Calculated properties

formula & symmetry & case & functional & remark & result & experiment \\
\hline
Th$_5$Pb$_3$ & P6$_3$/mcm, No. 193 & Y$_\text{Th}$ (8-fold site), site fraction 1/20 & r2SCAN+SOC & doubtful: it includes the strain energy of another functional's geometry & substitution energy -0.34 eV & - \\
PdCu$_4$ & C2/m, No. 12 & (010) surface plane, film thickness 5.5 Å & mBEEF & doubtful & electron work function 4.60 eV & - \\
Pb$_4$F$_7$I & Cmcm, No. 63 & V$_\text{F}^{×}$ (11-fold site), 24-atom host supercell, chemical potentials taken from the elemental phases & SevenNet-l3i5 (machine-learned potential) & - & energy of formation 3.91 eV & - \\
SnInO4 & I-4m2 & Pb substituting for Sn, 1 in 5 & r2SCAN & - & substitution energy 2.77 eV & - \\
Rb2AgAuH6 & I4/mmm & - & LAK & - & calculated minimum direct band gap 2.613 eV & - \\
Bi2Sb4SeTe8 & C2/m & - & SevenNet-0+D3(BJ) (machine-learned potential) & without LO-TO splitting & top zone-centre optical mode 163 1/cm & - \\
Zr$_5$Ge$_3$ & P6$_3$/mcm, No. 193 & Sn$_\text{Zr}$ (8-fold site), site fraction 1/20 & SevenNet-0 (machine-learned potential) & - & substitution energy 1.33 eV & - \\
KGaH$_2$ & Cmcm, No. 63 & (001) surface plane, film thickness 13.5 Å & r2SCAN-L & - & conduction band minimum below the vacuum level 2.47 eV & - \\
HfSn$_4$SSe$_9$ & - & Cl$_\text{Se}$ (site 2 of 9) in a sheet, site fraction 1/18 & r2SCAN & doubtful & electron work function 5.32 eV & - \\
Fe$_2$Co & P$\bar{3}$m1, No. 164 & Ni$_\text{Co}$, site fraction 1/9 & BEEF-vdW & doubtful: it includes the strain energy of another functional's geometry & substitution energy 0.35 eV & - \\
KSmF$_4$ & Pnma, No. 62 & (001) surface plane, film thickness 7.7 Å & r2SCAN+SOC & doubtful: it includes the strain energy of another functional's geometry & γ$_{surf}$ 0.45 J/m2 & - \\
LaCoPdSb2 & P4/nmm & (110) surface, 9.0 Å film & LDA & - & electron work function 4.32 eV & - \\
RhZnBi$_4$ & P4/mmm, No. 123 & - & LDA & doubtful & average DOS within approximately ±0.4 eV of the Fermi level 0.394 states/eV per atom & - \\
Ta3Nb2N5 & P-6m2 & neutral N interstitial, 40-atom cell & HISS & - & average DOS within approximately ±0.4 eV of the Fermi level 0.072 states/eV per atom & - \\
NbCoP & P$\bar{6}$2m, No. 189 & (10$\bar{1}$0) surface plane, film thickness 10.4 Å & HSE06 & - & calculated bandgap energy 0.00 eV & - \\
Sc$_4$PSe$_2$S & P2/m, No. 10 & - & r2SCAN+SOC & - & average DOS within approximately ±0.4 eV of the Fermi level 0.452 states/eV per atom & - \\
HfRhNiZn & I$\bar{4}$m2, No. 119 & - & MACE-MPA-0 (machine-learned potential) & - & frequency of the lowest Γ-point optical mode (negative values denote imaginary frequencies) 130.4 1/cm & - \\
CdSbSe$_2$I & C2/m, No. 12 & (110) surface plane, film thickness 7.9 Å & HISS+SOC & - & calculated minimum direct band gap 2.674 eV & - \\
Ca$_2$Au$_4$Zn$_3$Ga & C222, No. 21 & Ni$_\text{Au}$ (site 3 of 3), site fraction 1/12 & HSE06 & doubtful: it relaxed to a cell whose proportions differ from the given one's by over 8% & average DOS within approximately ±0.4 eV of the Fermi level 0.321 states/eV per atom & - \\
Ti$_2$Nb$_2$CN$_3$ & P4/mmm, No. 123 & N$_\text{C}^{×}$, 32-atom host supercell, chemical potentials taken from the elemental phases & HSE06 & doubtful: it includes the strain energy of another functional's geometry & energy of formation -1.09 eV & - \\
Rb$_2$Ba$_3$Cu$_2$Sb$_2$S$_{10}$ & P$\bar{1}$, No. 2 & Cl$_\text{S}$ (next to 1 Sb), site fraction 1/20 & HSE06 & - & calculated largest E$_g$ near the Fermi energy 1.193 eV; calculated E$_{LUMO}$ − E$_{HOMO}$ 1.012 eV; net μ$_{spin}$ per cell 1 Bohr magnetons; largest local magnetic moment (spin contribution) 0.339 Bohr magnetons & - \\
AlInO$_2$ & I4mm, No. 107 & - & r2SCAN & - & density 4.809 g/cm^3; average nearest-neighbor distance ⟨d$_{NN}$⟩ 1.980 angstrom; average distance between In and its 4 nearest neighbours 2.232 angstrom; average distance between Al and its 4 nearest neighbours 1.896 angstrom & - \\
Y$_4$ZnAl$_3$ & P4/mmm, No. 123 & Hf$_\text{Y}$ (next to 4 Al and 4 Zn), x_Hf = 12.5% & HSE06 & - & average DOS within approximately ±0.4 eV of the Fermi level 0.360 states/eV per atom & - \\
antimonselite (Sb$_2$Se$_3$) & - & - & SOGGA & doubtful: it includes the strain energy of another functional's geometry & enthalpy of formation -0.24 eV/atom & formation enthalpy = -128 kJ/mol (at 298.15 K, by direct synthesis calorimetry) \\